Simulation summary

Q: What does DFT (PBEsol) give for Mg$_2$Cd$_2$SSe$_3$ (P3m1) (+2% (11$\bar{2}$0) biaxial strain) (remark: doubtful)?
A: The ε$_s$ is 8.9.

Q: What does MACE-MPA-0 (machine-learned potential) give for SrLa$_2$AlC (P4/mmm) (remark: without LO-TO splitting)?
A: The highest-frequency Γ mode without LO–TO splitting is 284 cm^-1.

Task: estimate the AM05 result for MnCo$_2$Pd (P4mm).
Answer: V/N 12.2 Å^3/atom

Q: What does HSE06+D3(BJ) give for MgTe (R-3m) (+0.5% biaxial strain in the (0001) plane)?
A: The V/N is 30.7 Å^3/atom.
When unstrained MgTe (P63mc) is measured, the volume is 32.42 Å³/atom (diffraction).